Compound; Space group; Method; Result; experimental value
spinel CdCr2S4; Fd-3m; vdW-DF2; Cr spin moment 2.78 Bohr magnetons; ordered moment 3 μB (normal cubic spinel, single crystal, for Cr, 2 K, SQUID magnetometry)
CsCl-type AgY; -; r²SCAN+D4; heat of formation -0.31 eV per atom; formation enthalpy -53.6 kJ/mol